First-principles data

With r2SCAN, we obtain for the neutral V_As defect (site 2 of 6) in Al5 As6 In2 P1 in P1, No. 1 (28-atom cell) (remark: doubtful: the moment doesn't fit the electron count, so bands are partly filled on this k-mesh) a calculated widest gap near the Fermi level of 0.287 eV and a calculated gap between filled and empty levels of 0.000 eV.

Calculations on GeSi2N4 in Pm with PBE0 yield a calculated widest gap near the Fermi level of 6.030 eV and a calculated gap between filled and empty levels of 6.030 eV.

Calculations on Al1 Cu2 In1 O4 in P-3m1, No. 164 with PBEsol0 yield a calculated widest gap near the Fermi level of 2.748 eV and a calculated gap between filled and empty levels of 2.748 eV.

With HSE03, we obtain for the Pb_Lu defect in B2 Lu1 S6 Sc1 in R-3, No. 148 (1 in 4) a calculated widest gap near the Fermi level of 1.961 eV and a largest spin moment on one atom of 0.114 μB.

With LDA, we obtain for Mg1 O3 Zn2 in Pmm2, No. 25 a calculated widest gap near the Fermi level of 1.244 eV and a calculated gap between filled and empty levels of 1.244 eV. As measured, Mg1 O3 Zn2 (alloy, P63mc) has a band gap of 3.99 eV (film, optical transmission).

With PBE+D3, we obtain for the neutral V_O defect (site 5 of 8) in Cd1 O4 Zn3 in Cm, No. 8 (32-atom cell) a calculated widest gap near the Fermi level of 0.457 eV and a calculated gap between filled and empty levels of 0.457 eV. Measurements on Cd1 O4 Zn3 (alloy, P63mc) find a band gap of 2.46 eV (film, near-band-edge luminescence).

Calculations on the neutral V_Se defect in S2 Se1 Zn3 in I-4m2, No. 119 (under -1.5% of biaxial strain in the (001) plane, 30-atom cell) with HSE06@PBE yield a calculated widest gap near the Fermi level of 2.659 eV and a calculated gap between filled and empty levels of 2.659 eV.

With PBE, we obtain for the neutral V_Ba defect in Ba1 Li4 P2 in I41/amd, No. 141 (28-atom cell) a calculated widest gap near the Fermi level of 1.160 eV and a calculated gap between filled and empty levels of 0.000 eV.

With HSE06, we obtain for the Te_Se defect in a sheet of germanium(II) selenide (1 in 18) a calculated widest gap near the Fermi level of 1.607 eV and a calculated gap between filled and empty levels of 1.607 eV.

Calculations on a neutral Sn vacancy (site 1 of 2) in Sn3GeO8 in Cmmm (24-atom cell) with AM05 yield a calculated widest gap near the Fermi level of 0.952 eV and a calculated gap between filled and empty levels of 0.000 eV.

With HSE06@PBE, we obtain for a neutral Ge interstitial in alpha-quartz GeO2 in P3121 (27-atom cell) a calculated widest gap near the Fermi level of 3.446 eV and a calculated gap between filled and empty levels of 3.446 eV. Measurements on undoped GeO2 (hexagonal, quartz type, P3121) find a band gap of 6.6 eV.

Calculations on Zn substituting for Sb (site 2 of 2) in hexagonal GeSb4Te7 in P-3m1 (1 in 12) with PBE yield a calculated widest gap near the Fermi level of 0.258 eV and a calculated gap between filled and empty levels of 0.000 eV. In the lab, GeSb4Te7 (amorphous) shows an optical gap of 0.5 eV (film, optical transmission).

Calculations on Al2 As1 P1 in R3m, No. 160 with LDA yield a calculated widest gap near the Fermi level of 1.370 eV and a calculated gap between filled and empty levels of 1.370 eV.

Calculations on a sheet of SnS2 with HSE06 yield a calculated widest gap near the Fermi level of 2.474 eV and a calculated gap between filled and empty levels of 2.474 eV.

With PBE+D3(BJ), we obtain for In substituting for Cd in PbCdTe2 in R3m (1 in 7) a calculated widest gap near the Fermi level of 0.335 eV and a calculated gap between filled and empty levels of 0.000 eV.

Calculations on aluminum(III) oxide in R3m, No. 160 with HSE06@PBE yield a calculated widest gap near the Fermi level of 6.070 eV and a calculated gap between filled and empty levels of 6.070 eV. As measured, Al2O3 (phase not stated) has a band gap of 8.8 eV.

Calculations on the O_N defect (site 2 of 2) in Al1 In1 N2 in Pna21, No. 33 (12.5% O) with r2SCAN yield a calculated widest gap near the Fermi level of 1.583 eV and a calculated gap between filled and empty levels of 0.000 eV. Experiment gives Al0.5In0.5N (alloy, wurtzite, P63mc) an optical gap of 2.56 eV (film, sputtered on sapphire, degenerate n-type 10^20-10^21 cm-3, Burstein-Moss shifted).

With HSEsol, we obtain for kyanite (Al2SiO5) a calculated widest gap near the Fermi level of 7.626 eV and a calculated gap between filled and empty levels of 7.626 eV. Experiment gives it a band gap of 9.4 eV (kyanite, 300 K, normal-incidence specular reflectance).

With HSE06@PBE, we obtain for a neutral S vacancy (next to 3 In) in InGaS2 in P-6m2 (32-atom cell) a calculated widest gap near the Fermi level of 1.131 eV and a calculated gap between filled and empty levels of 1.131 eV.

Calculations on Mg3 S1 Se1 Te1 in P3m1, No. 156 with HSE06@PBE yield a calculated widest gap near the Fermi level of 2.222 eV and a calculated gap between filled and empty levels of 2.222 eV.

Calculations on the neutral V_O defect (site 4 of 4) in Hf1 O8 Ti1 Zr2 in Cmm2, No. 35 (24-atom cell) with HSE06 yield a calculated widest gap near the Fermi level of 2.725 eV and a calculated gap between filled and empty levels of 1.298 eV.

Calculations on the Br_Se defect in 2H-tungsten(IV) selenide (1 in 16) with LDA yield a calculated widest gap near the Fermi level of 0.676 eV and a calculated gap between filled and empty levels of 0.000 eV. When undoped WSe2 (P63/mmc) is measured, the band gap is 1.21 eV (indirect, bulk).

Calculations on zinc-blende cadmium(II) selenide with PBEsol yield a calculated widest gap near the Fermi level of 0.469 eV and a calculated gap between filled and empty levels of 0.469 eV. In experiments on it, the band gap is 1.7 eV (zincblende, 300 K).

Calculations on B substituting for C in CsCNS in Pnma (12.5% B) with PBEsol yield a calculated widest gap near the Fermi level of 3.750 eV and a calculated gap between filled and empty levels of 0.209 eV.